Simulation summary

Task: estimate the MACE-MPA-0 (machine-learned potential) result for NiAl2 (space group Fm-3m).
Answer: formation energy -0.5 eV per atom

Task: estimate the hybrid DFT (HSE06) result for Rb2CuP (space group Cmcm).
Answer: density 3.701 g/cm³, mean distance to the nearest neighbour 2.867 Å, lattice constant a 10.40 Å, lattice constant b 7.530 Å, lattice constant c 6.082 Å and mean distance from Cu to its 2 nearest neighbours 2.251 Å

Q: What does hybrid DFT (HSE06) give for SrLiCuO2 (space group Imma) (1:1 superlattice)?
A: The mean distance from Li to its 2 nearest neighbours is 1.821 Å.

Task: estimate the hybrid DFT (HSE06) result for PtAuIn3 (space group P2/m) (1:1 superlattice).
Answer: calculated band gap 0.0 eV

Task: estimate the DFT (r2SCAN) result for Sr2Ag2Bi2Se3S3 (space group P-1) (2:2 superlattice).
Answer: electron effective mass 0.32 electron masses

Task: estimate the MACE-MPA-0+D3(BJ) (machine-learned potential) result for reidite (zirconium silicate).
Answer: volume 10 Å³ per atom
In the lab, ZrSiO4 (I41/a) shows a volume of 10.09 Å³/atom (diffraction).

Q: What does r²SCAN+D3(BJ) give for Al2SeSBrCl (space group Pm) (2:2 superlattice)?
A: The onset of strong absorption (10 per μm) is 4.958 eV, the reflectance at 589 nm is 12.80 %, the refractive index at 589 nm is 2.114, the extinction coefficient at 589 nm is 0.000, the refractive index at 193 nm is 2.670 and the extinction coefficient at 193 nm is 1.461.

Q: What does DFT (PBEsol) give for SrAu2Sn2 (space group P4/nmm)?
A: The density of states within about 0.4 eV of the Fermi level is 0.413 states/eV per atom.

Task: estimate the MS2 result for Ti3Pt (space group Pm-3m) (remark: doubtful: it includes the strain energy of another functional's geometry).
Answer: formation energy -0.5 eV per atom

Task: estimate the hybrid DFT (HSE06) result for CaCdO2 (space group P4/mmm) (1:1 superlattice).
Answer: calculated band gap 1.8 eV
Experimentally, Cd0.5Ca0.5O (alloy, Fm-3m) has an optical gap of 2.83 eV.

Q: What does PET-MAD-S 1.6 (machine-learned potential) give for Au2In2Sb (space group P-3m1)?
A: The formation energy is -0.1 eV per atom.

Q: What does r²SCAN+rVV10 give for δ′-dititanium nitride (space group I4_1/amd)?
A: The calculated band gap is 0.0 eV.